tetragonal Ru2TaSb [P4/mmm]
functional: MS2
volume: 15.9 Å³ per atom

monoclinic Zn6Te5S [Cm], (001) biaxial strain, ε = -1%
functional: PET-MAD-S 1.6+D3(BJ) (machine-learned potential)
volume: 26.0 Å³ per atom

In3GaSe2S2 [R3m], -1.5% uniaxial strain along [11-20]
functional: PET-OMat-S+D3(BJ) (machine-learned potential)
volume: 26.2 Å³ per atom

rhombohedral Al2GaB2N5 [R3m], (0001) biaxial strain, ε = -1.5%
functional: r2SCAN
volume: 8.6 Å³ per atom

trigonal YLa3S6 [P3m1]
functional: r2SCAN
volume: 26.1 Å³ per atom

orthorhombic AlGa2InP4 [Pmm2]
functional: PET-OMAD-S (machine-learned potential)
volume: 21.4 Å³ per atom

Nb3Zn2 [I4/mmm]
functional: MACE-MPA-0 (machine-learned potential)
volume: 17.1 Å³ per atom

trigonal ScCsS2O8 [P-3m1]
functional: r2SCAN+D3(BJ)-ATM
volume: 16.9 Å³ per atom

BeCd2Te3 [P3m1], -2.4% biaxial strain in the (0001) plane
functional: PBEsol
volume: 29.0 Å³ per atom

monoclinic InCr2Y6N3 [C2/m]
functional: r2SCAN
remark: not the ground state
volume: 20.6 Å³ per atom

orthorhombic Cr3Nb [Immm]
functional: r2SCAN
volume: 13.1 Å³ per atom

tetragonal CuNa4KO2Se [P4/mmm]
functional: HSE12
volume: 20.7 Å³ per atom

Fr2CuBr5 [P4/mmm]
functional: HSE06
remark: doubtful: it relaxed to a cell whose proportions differ from the given one's by over 8%
volume: 41.1 Å³ per atom

Sr2HfAlO6 [Fm-3m]
functional: r2SCAN
volume: 12.3 Å³ per atom

monoclinic Sn2Pb2S3Se [Pm]
functional: PET-OMat-S (machine-learned potential)
volume: 27.0 Å³ per atom

Ti5In [P-62m], -1% biaxial strain in the (0001) plane
functional: SevenNet-l3i5 (machine-learned potential)
volume: 18.0 Å³ per atom

Ca2AgInTe4 [I-42m]
functional: r2SCAN
volume: 39.2 Å³ per atom

orthorhombic InPt3 [Cmmm]
functional: r2SCAN
volume: 16.3 Å³ per atom
observed: InPt3 (Pm-3m): volume 15.86 Å³/atom (diffraction)

orthorhombic ScGe2 [Cmcm], uniaxially strained by +3.6% along [001]
functional: LDA
volume: 17.6 Å³ per atom

orthorhombic ZnRbKSe2 [Ima2]
functional: PBEsol
volume: 30.1 Å³ per atom

hexagonal GeSi3 [P-6m2], (0001) biaxial strain, ε = -2%
functional: PBEsol
volume: 19.9 Å³ per atom

half-Heusler IrTiAs, (001) biaxial strain, ε = -1%
functional: LDA
volume: 16.4 Å³ per atom

Sr2AuO2Br [R-3m]
functional: MACE-MPA-0 (machine-learned potential)
volume: 23.7 Å³ per atom

orthorhombic PbSi5C6 [Pmm2]
functional: LDA
volume: 11.2 Å³ per atom

rhombohedral KCsBr2 [R-3m], at 2 GPa
functional: HSE12
volume: 38.0 Å³ per atom

monoclinic RbCsGe2F6 [Pm]
functional: PBE0-1/3+SOC
volume: 22.3 Å³ per atom

orthorhombic Au5V3 [Amm2]
functional: PET-OMat-S (machine-learned potential)
volume: 16.7 Å³ per atom

rhombohedral W5Nb2 [R-3m], (0001) biaxial strain, ε = +0.5%
functional: PBEsol
volume: 16.2 Å³ per atom

CoZn3Te4 [P-42m]
functional: HISS
volume: 28.5 Å³ per atom

MgZrIrAl [F-43m]
functional: HSE06
volume: 16.4 Å³ per atom

Mg2AsP7 [P1], -1% biaxial strain in the (001) plane
functional: r2SCAN
volume: 19.9 Å³ per atom

tetragonal AgRh2Sc3 [P4/mmm]
functional: r2SCAN
volume: 17.7 Å³ per atom